Computed values

MACE-MPA-0 (machine-learned potential) gives an atomically thin sheet of ordered Sn₀.₅Ge₀.₅Se (in-plane ε_xx = ε_yy = +2.4%) an energy relative to the unstrained structure of 8.275 meV/atom and a mean normal membrane stress (tension positive) of 1.135 N/m. HSE06@PBE gives an atomically thin sheet of HfW₂S₃Se₃ (in-plane ε_xx = ε_yy = +1%) a calculated bandgap of 0.7 eV. PBE+D3(BJ) gives tetragonal gold bromide AuBr (space group P4₂/ncm) (under biaxial strain of +1.6% in the (001) plane) a calculated bandgap of 1.6 eV. GGA-PBE gives tetragonal thallium telluride Tl₂Te₅ (space group I4/m) a volume per atom of 39 A^3/atom. r2SCAN meta-GGA predicts that chalcopyrite MgSiAs2 (space group I-42d) has a calculated lowest direct band-gap energy E_dir of 1.526 eV. In experiments on MgSiAs2 (I-42d), the optical gap is 1.83 eV (at an unstated temperature). RPBE predicts that tetragonal Hg₄SSeTe₂ (space group P4/mmm) has an electronic density of states near the Fermi level (within about 0.2 eV) of 0.546 states/eV per atom. GGA-PBE predicts that orthorhombic platinum nickel silicide PtNiSi₂ (space group Pmc2₁) ([100]–[010] shear strain: +1.5%) has an electronic density of states near the Fermi level (within about 0.2 eV) of 0.234 states/eV per atom. MACE-MPA-0 (machine-learned potential) gives rhombohedral indium oxide In₂O₃ (space group R-3) a volume per atom of 14 A^3/atom. In the lab, In2O3 (R-3c) shows a volume of 12.61 Å³/atom (diffraction). HSE06@PBE gives rhombohedral MgZnGe₂O₆ (space group R3) (+2.4% uniaxial deformation along [11-20]) a calculated bandgap of 4.7 eV. r²SCANh+D4 gives Al3P2As (space group Imm2) a calculated lowest direct band-gap energy E_dir of 2.405 eV. r2SCAN meta-GGA gives rhombohedral Cd₅Hg₃S₄Se₄ (space group R3m) a calculated bandgap of 0.2 eV. GGA-PBE gives hexagonal vanadium molybdenum nitride VMoN₂ (space group P-6m2) an E_form of -0.6 eV atom⁻¹.